Calculated properties

r2SCAN run on Ca2GaGeN (P21/m) finished: net spin moment = 0.00 μB per atom
r2SCAN run on cubic BaSrZrSnO₆ (F4̄3m) finished: net spin moment = 0.00 μB per atom
r2SCAN+rVV10 run on spinel ZnGa₂O₄ finished: net spin moment = 0.00 μB per atom
r2SCAN run on tetragonal Ag₆Zn₇ (I4/mmm) finished: net spin moment = 0.00 μB per atom
r2SCAN run on Hf3Ir (I-42m) (remark: the magnetic order is undecided) finished: net spin moment = 0.06 μB per atom
r2SCAN run on tetragonal Ni₅Zn₂Ge (I4/mmm) finished: net spin moment = 0.00 μB per atom
r2SCAN run on trigonal RbInMo₂O₈ (P3̄m1) finished: net spin moment = 0.00 μB per atom
r2SCAN run on hexagonal Nb₃AlC₂ (P6₃/mmc) finished: net spin moment = 0.00 μB per atom
r2SCAN run on tetragonal Gd₄Co₃Ga₁₆ (P4/mmm) finished: net spin moment = 0.00 μB per atom
B3LYP run on Ruddlesden-Popper Ba2PbO4 (I4/mmm) finished: net spin moment = 0.00 μB per atom
r2SCAN run on hexagonal Sc₂GaTe (P6₃/mmc) finished: net spin moment = 0.00 μB per atom
r2SCAN+rVV10 run on rhombohedral In₆WO₁₂ (R3̄) finished: net spin moment = 0.00 μB per atom
r2SCAN+rVV10 run on monoclinic Sr₂AuIn₃ (Cm) finished: net spin moment = 0.00 μB per atom
PBEsol run on hexagonal Zr₂CAs (P6₃/mmc) finished: net spin moment = 0.00 μB per atom
r2SCAN run on tetragonal Mg₂MnF₆ (P4₂/mnm) (remark: the magnetic order is undecided) finished: net spin moment = 0.56 μB per atom
r2SCAN run on tetragonal Sr₂LuPt₇P₃ (I4̄m2) finished: net spin moment = 0.00 μB per atom
r2SCAN+U run on monoclinic CsCr(SO₄)₂ (C2/m) (remark: the magnetic order is undecided) finished: net spin moment = 0.25 μB per atom [expt.: CsCr(SO4)2 (P-3): saturation moment per atom = 0.25 μB (powder, 1.8 K, magnetisation against field)]
r2SCAN run on Ce2Co15Ni2 (R-3m) finished: net spin moment = 1.27 μB per atom
r2SCAN+rVV10 run on hexagonal Ta₃S₄ (P6₃/m) finished: net spin moment = 0.00 μB per atom
r2SCAN run on orthorhombic LaCu₂Al₄Si (Pmm2) finished: net spin moment = 0.00 μB per atom
r2SCAN+rVV10 run on Ca2PbSnTe4 (I-4m2) finished: net spin moment = 0.00 μB per atom
r2SCAN+U run on triclinic MgCrV(PO₄)₂(OH)₂ (P1̄) finished: net spin moment = 0.00 μB per atom
HSE06+D3 run on trigonal GeIBr (P3m1) finished: net spin moment = 0.00 μB per atom
r2SCAN run on tetragonal CaGd₂Te₄ (I4̄2d) finished: net spin moment = 0.00 μB per atom
PBEsol run on hexagonal ScPtSn (P6̄2c) finished: net spin moment = 0.00 μB per atom
r2SCAN run on In8BiAs7 (F-43m) finished: net spin moment = 0.00 μB per atom
r2SCAN+rVV10 run on tetragonal HgZnSn₂Sb₄ (I4̄) finished: net spin moment = 0.00 μB per atom
r2SCAN+rVV10 run on PaC (Fm-3m) finished: net spin moment = 0.00 μB per atom
r2SCAN run on orthorhombic AcPt₂In₄ (Pnma) finished: net spin moment = 0.00 μB per atom
r2SCAN run on monoclinic BaTe₄O₉ (C2/c) finished: net spin moment = 0.00 μB per atom
r2SCAN run on Sm3Rh4As4 (Immm) (remark: 4f moments left out) finished: net spin moment = 0.00 μB per atom
r2SCAN+rVV10 run on triclinic Y₂MoO₃(SeO₃)₃ (P1̄) finished: net spin moment = 0.00 μB per atom